DFT results

[HSE06+D3(BJ)] β-Mg₂Si: theoretical Eg (direct) = 2.580 eV; vs measured: smallest direct gap = 2.27 eV (antifluorite, E0 transition at k = 0, tentative assignment, electroreflectance)
[DFT-HSE06] AlAsBN (R3m, No. 160), under an applied pressure of 6 GPa: theoretical Eg (direct) = 1.630 eV
[HSE06@PBE] tetragonal AgInS₂: theoretical Eg (direct) = 1.372 eV; vs measured: band gap = 1.86 eV (300 K, polarized electroreflectance)
[HSE06@PBE] Al₂GaPSb₂ (P3m1, No. 156): theoretical Eg (direct) = 0.717 eV
[GW (G0W0 from PBE)] AlSb, under an applied pressure of 4 GPa: theoretical Eg (direct) = 2.853 eV; vs measured: AlSb (F-43m) at ambient pressure: smallest direct gap = 2.3 eV
[DFT-PBEsol] wurtzite CdS (P63mc): theoretical Eg (direct) = 1.051 eV; vs measured: band gap = 2.45 eV (wurtzite)
[HSE06@PBE] BGaP₂ (P3m1, No. 156), biaxial ε∥ = +1.2%, (0001) plane: theoretical Eg (direct) = 1.714 eV
[HSE06@PBE] MgSe₂Zn (P3m1, No. 156), biaxial ε∥ = +1%, (0001) plane: theoretical Eg (direct) = 2.568 eV
[GW (G0W0 from PBE)] rock-salt CaO (Fm-3m), at 8 GPa: theoretical Eg (direct) = 6.323 eV; vs measured: CaO (NaCl type, Fm-3m) at ambient pressure: smallest direct gap = 6.88 eV (single crystal, 2 K, direct gap at X point)
[PBE+D3(BJ)] rocksalt BaTe (Fm3̄m, No. 225), under an applied pressure of 1 GPa: theoretical Eg (direct) = 1.859 eV
[GW (G0W0 from PBEsol)] AgScSe₂ (P3̄m1, No. 164), biaxial ε∥ = +1.5%, (0001) plane: theoretical Eg (direct) = 2.035 eV
[HSE06@PBE] Cd₂SSe (P4̄m2, No. 115): theoretical Eg (direct) = 1.633 eV
[HSE06@PBE] zinc-blende BeSe (F-43m): theoretical Eg (direct) = 5.444 eV; vs measured: smallest direct gap = 5.5 eV (zincblende, direct gap at zone centre)
[GW (G0W0 from PBE)] GeHfNi (F4̄3m, No. 216): theoretical Eg (direct) = 1.956 eV
[PBEsol+D3(BJ)] wurtzite BP (P6₃mc, No. 186): theoretical Eg (direct) = 2.695 eV; vs measured: BP (F-43m): smallest direct gap = 4.25 eV (film, photo- and electroreflectance)
[optB88-vdW] GaAlN2 (P4/mmm), at 5 GPa: theoretical Eg (direct) = 2.368 eV